| formula | symmetry | case | experiment | functional | remark | result |
|---|---|---|---|---|---|---|
| MnGa12 | Im-3 | - | - | DFT (r2SCAN) | doubtful | lowest optical phonon at the zone centre (negative if imaginary) 54.17 cm⁻¹ |
| Sn₄TaTi | No. 140 | neutral tin interstitial, supercell of 24 atoms | - | DFT (PBEsol) | - | density of states within about 0.4 eV of the Fermi level 0.548 states/eV per atom |
| YIr2Si2 | P4/nmm | neutral Y-on-Ir antisite (5-fold site), 30-atom cell, from the pure elements | - | DFT (r2SCAN) | doubtful: it includes the strain energy of another functional's geometry | defect formation energy 3.98 eV |
| Ga2GeS | I-42d | - | - | HSEsol | - | computed smallest direct gap 1.480 eV |
| lithium permanganate | No. 63 | substitutional chromium impurity at the manganese site, Cr doping level: 16.7% | - | hybrid DFT (HSE06) | - | lattice constant a 5.482 Å; lattice constant b 8.446 Å; lattice constant c 6.581 Å; mean distance from the doped site to its 4 nearest neighbours 1.632 Å; change in volume per atom 1.325 % |
| rock-salt neptunium antimonide | - | substitutional tin impurity at the antimony site, 1 in every 16 substituted | - | DFT (PBEsol) | - | lattice constant a 6.118 Å; mean distance from the doped site to its 6 nearest neighbours 3.065 Å; change in volume per atom -0.027 % |
| MoNb₂S₈Ta | No. 25 | neutral molybdenum on the niobium site (site 2 of 2), relative to the pure elements, supercell of 24 atoms | - | OFR2 | doubtful: it includes the strain energy of another functional's geometry | defect formation energy 0.62 eV |
| Ac₂S₂Te(112̄0) slab | No. 164 | film thickness 7.3 Å | - | hybrid DFT (HSE06) | - | computed band gap 2.25 eV |
| SnHgS2 | P-1 | - | - | TM | - | density of states within about 0.2 eV of the Fermi level 0.345 states/eV per atom |
| Cu₃SbTe₄ | No. 121 | - | - | SOGGA | doubtful: it includes the strain energy of another functional's geometry | energy of formation 0.03 eV per atom |
| AlB2-type niobium diboride | - | substitutional yttrium impurity at the niobium site, 1 in every 8 substituted | - | hybrid DFT (HSE06) | - | density of states within about 0.4 eV of the Fermi level 0.277 states/eV per atom |
| AuCu₂Mg₃Y₃ | No. 189 | - | - | DFT (r2SCAN) | - | energy of formation -0.38 eV per atom |
| CsVO3 | Pbcm | (010) surface, 6.1 Å film | bulk CsVO3 (Pbcm): optical gap 3.4 eV (approximate absorption edge) | HSEsol | - | computed band gap 4.63 eV |
| magnesium selenide | No. 59 | - | MgSe (zinc blende, F-43m): band gap 4.05 eV (300 K) | r2SCAN0 | - | computed widest gap near the Fermi level 4.606 eV; computed gap between filled and empty levels 4.606 eV |
| Pd₇Rh | No. 225 | neutral boron interstitial, 32-atom host supercell, Rh-rich regime | - | DFT (PBEsol) | - | defect formation energy -0.99 eV |
| Cd2ZnSSe2 | Cmc21 | - | - | GAM | doubtful: it includes the strain energy of another functional's geometry | energy of formation -0.53 eV per atom |
| Ag₃Hf₂Pd | No. 99 | substitutional platinum impurity at the palladium site, 1 in every 4 substituted | - | DFT (PBEsol) | - | density of states within about 0.4 eV of the Fermi level 0.405 states/eV per atom |
| GdInNiPd₃ | No. 160 | - | - | DFT (r2SCAN) | - | density of states within about 0.4 eV of the Fermi level 0.554 states/eV per atom; spin polarisation near the Fermi level 13.25 %; largest spin moment on one atom 6.830 μB |
| LaPtGa3 | I4mm | (100) surface, 4.3 Å film | - | r2SCAN+SOC | - | density of states within about 0.2 eV of the Fermi level 0.859 states/eV per atom |
| Ag₅Pt | - | thin film exposing the (101̄0) face, film thickness ca. 13 Å, Miller–Bravais indices {11-20} in the underlying hexagonal lattice | - | HISS | - | computed band gap 0.00 eV |
| CdZn3S2Te2 | P3m1 | (11-20) surface, 8.3 Å film | - | r2SCAN+SOC | - | ionization potential 5.61 eV |
| Hg2Zn4S3Se3 | P1 | P substituting for S (site 2 of 3), 1 in 6 | - | PET-OMAD-S (machine-learned potential) | - | substitution energy 1.45 eV |
| WO3 | P212121 | Mo substituting for W, 1 in 8 | undoped WO3 (P21/c): band gap 2.6 eV (bulk) | DFT (r2SCAN) | doubtful: the cells may differ in a second way, such as a distortion that only some of them made, so their differences needn't come from the stated change | computed widest gap near the Fermi level 2.121 eV; computed gap between filled and empty levels 2.121 eV |
| CoNaO₆WY | No. 4 | neutral yttrium on the sodium site, supercell of 40 atoms | - | DFT (LDA) | doubtful | computed gap between filled and empty levels 0.000 eV |
| CuSb₃Zr₅ | No. 193 | substitutional sodium impurity at the zirconium site (8-fold site), 1 in every 20 substituted | - | hybrid DFT (HSE06) | - | density of states within about 0.4 eV of the Fermi level 0.431 states/eV per atom |
| lead tetraborate | No. 31 | - | a = 10.86, b = 4.463, c = 4.251 Å (293 K, diffraction, on the paper's own axes) | hybrid DFT (HSE06) | - | lattice constant a 10.86 Å; lattice constant b 4.456 Å; lattice constant c 4.244 Å |
| tetragonal yttrium oxychloride | - | - | - | HSE06@PBE | - | computed widest gap near the Fermi level 6.652 eV; computed gap between filled and empty levels 6.652 eV |
| MgNaSb | No. 129 | substitutional calcium impurity at the magnesium site, 1 in every 16 substituted | - | mBEEF | - | computed widest gap near the Fermi level 1.408 eV; computed gap between filled and empty levels 1.408 eV |
| Bi₂GaSb₃Te₉ | No. 8 | ultrathin sheet, 1 ML | - | r2SCAN+D3(BJ) | - | mean distance to the nearest neighbour 2.939 Å; height between the outermost atoms 7.533 Å; lattice constant a 4.229 Å; lattice constant b 22.36 Å |
| ordered PtNiGe₀.₅Si₀.₅ | No. 99 | - | - | OFR2 | - | density of states within about 0.4 eV of the Fermi level 0.211 states/eV per atom |
| Cu₃Se₂Tl | - | thin film exposing the (100) face, roughly 14 Å in thickness, outermost Se sites occupied by S | - | hybrid DFT (HSE06) | - | computed smallest direct gap 1.067 eV |
| NiAuIn4 | P4/mmm | neutral Au vacancy, 24-atom cell | - | hybrid DFT (HSE06) | - | density of states within about 0.4 eV of the Fermi level 0.358 states/eV per atom |